Computed values

Compound; Symmetry; Case; Functional; Remark; Result; observed
RbLiO; Pnma; (100) surface, 9.7 Å film; EV93; -; electron affinity 1.50 eV; -
PtAg₃; Pm3̄m; substitutional Co on the Pt site, 1 of 8 replaced; HSE12s; -; "near-Fermi-level density of states (DOS, window half-width ≈ 0.4 eV) 0.208 states/eV per atom; spin polarisation in the vicinity of the Fermi level -1.61 %; total magnetic moment per cell 1.975 μB; maximum site-projected spin moment 2.064 μB"; -
RuCo₂PtAl₄; Cmmm; neutral Al antisite on the Ru site, 32-atom host supercell, chemical potentials taken from the elemental phases; SevenNet-0 (machine-learned potential); -; E_form 0.95 eV; -
TlHgCl₃ (010); Pnma; film 6.4 angstroms in thickness; DFT (PBEsol); -; electron affinity 3.76 eV; -
RuNi₃Al₄; P4/mmm; -; PET-OMat-S (machine-learned potential); without LO-TO splitting; maximum zone-center phonon frequency (no LO-TO splitting) 386 cm⁻¹; -
Ca3Pd9B2Sn; P-3m1; Zr substituting for Ca (12-fold site), 1 in 6; PET-OMAD-S (machine-learned potential); -; energy of substitution -0.25 eV; -
Cs₂CaClI₃ (010); Immm; film 12.1 angstroms in thickness; HISS; -; computed minimum vertical band gap 5.199 eV; -
TeS₂; C2; sheet, 1 layer thick; sX-LDA; -; IP 6.20 eV; -
CaAuBi₂ (100); I4/mmm; film 11.7 angstroms in thickness; r2SCAN meta-GGA; -; E_vac − EF 4.10 eV; -
CuAl2-type Fe₂B; -; substitutional Al on the B site, 1 of 8 replaced; r2SCAN meta-GGA; doubtful; total magnetic moment per cell 37.89 μB; -
GeSiC; P1; substitutional Sb on the Ge site (site 3 of 4), 1 of 8 replaced; DFT (PBEsol); doubtful; energy of substitution 1.09 eV; -
Ag₂CuNTe₄; P4̄2₁m; -; r2SCAN meta-GGA; -; "a-axis length 6.226 angstrom; unit-cell edge length c 10.55 angstrom; density 6.524 g/cm³; mean nearest-neighbour (NN) spacing 2.408 angstrom; average bond length from Cu to its 4 closest atoms 2.535 angstrom"; -
LaTaO₄ (101); I4₁/a; film 9.7 angstroms in thickness; DFT (PBEsol); -; IP 5.27 eV; -
Bi₂OS₂; Cmme; -; HSE06+D3(BJ); -; "computed widest DOS gap near the Fermi level EF 1.357 eV; computed ε(lowest unoccupied) − ε(highest occupied) 1.357 eV"; Bi2OS2 (tetragonal layered, CeOBiS2 type, P4/nmm): band gap = 0.99 eV (powder, diffuse reflectance)
RhSbO₄; P2₁/c; -; DFT (PBEsol); -; "computed widest DOS gap near the Fermi level EF 0.301 eV; computed ε(lowest unoccupied) − ε(highest occupied) 0.301 eV"; -
HfZr₃P₄; Pm3̄m; substitutional As on the P site (next to 2 Hf and 4 Zr), 1 of 16 replaced; mBEEF; -; near-Fermi-level density of states (DOS, window half-width ≈ 0.4 eV) 0.441 states/eV per atom; -
W₃S₄Te₂; Cm; -; r²SCAN+D3(BJ); -; volume per atom 20.5 Å³ per atom; -
Ta₃MoAs₄P₄; Cm; substitutional W on the Ta site (next to 5 As, 3 P and 3 Ta), 1 of 9 replaced; r2SCAN meta-GGA; -; energy of substitution 1.30 eV; -
SrAgCrTe₃ (010); P2₁/m; film 8.4 angstroms in thickness; HSE06 hybrid DFT; doubtful: it includes the strain energy of another functional's geometry; γ_surf 0.48 J m⁻²; -
Hf₃Co₂Au₃ (101̄0); P6̄2m; film 12.0 angstroms in thickness; DFT (PBEsol); -; E_vac − EF 3.97 eV; -
Pd₂In₃; P3̄m1; -; SG4; -; near-Fermi-level density of states (DOS, window half-width ≈ 0.4 eV) 0.283 states/eV per atom; -
YSc₂Sb₃ (100); I4/mmm; film 4.2 angstroms in thickness; r²SCAN+SOC; -; electron affinity 3.90 eV; -
SrPtAuSn₂ (100); P4/nmm; film 7.0 angstroms in thickness; r2SCAN meta-GGA; -; "mean nearest-neighbour (NN) spacing 2.831 angstrom; film thickness measured between the outermost atomic centers 5.166 angstrom; shortest interatomic contact 2.615 angstrom"; -
UNCl (100); P4/nmm; film 3.8 angstroms in thickness; PBEsol+SOC; doubtful; E_vac − EF 3.73 eV; -